DFT results

Compound  Space group  System  Theory  Volume [Å³ per atom]  experiment
CdZn3Se3Te  P3m1  +0.75% uniaxial strain along [11-20]  SevenNet-0 (machine-learned potential)  26.5  -
GaBiO4  Cmmm, No. 65  -  SCAN  11.9  -
tetragonal scheelite BiVO4  I41/a  -1% uniaxial strain along [001]  DFT (PBEsol)  12.5  unstrained BiVO4 (Pbcn): volume 13.46 Å³/atom (diffraction)
BaSrCa2Sb2O  I4mm  -1.2% biaxial strain in the (001) plane  DFT (r2SCAN)  28.8  -
Rh3As2  P-4m2, No. 115  -  DFT (PBEsol)  15.2  -
VIr2Zn  P4/mmm, No. 123  under an applied pressure of 8 GPa  AM05  13.1  -
CsMgZnBO3Br2  R3  -  hybrid DFT (HSE06)  25.4  -
Sr3Al2O6  I4/mmm, No. 139  -  PET-MAD-S 1.6+D3(BJ) (machine-learned potential)  12.7  -
Ga3P2Sb  I-4m2, No. 119  under an applied pressure of 3 GPa  PET-MAD-S 1.6+D3(BJ) (machine-learned potential)  21.6  -
AgCuTlInSe4  I-4, No. 82  -  PET-OMat-S (machine-learned potential)  27.7  -
MnPd2PtO6  Cmmm, No. 65  -  PET-OMat-S (machine-learned potential)  11.6  -
Ca2AuCu  Fm-3m, No. 225  -  SevenNet-l3i5 (machine-learned potential)  23.5  -
Ba3PbZr2O9  P-3m1  -  hybrid DFT (HSE06)  15.0  -
B2 VRu  -  -  SevenNet-l3i5 (machine-learned potential)  13.7  volume 13.37 Å³/atom (diffraction)
ordered HfGa0.5Al0.5  Fm-3m, No. 225  -  DFT (r2SCAN)  18.5  -
MnAl3  Pm-3m, No. 221  under an applied pressure of 12 GPa  MACE-MPA-0 (machine-learned potential)  13.2  -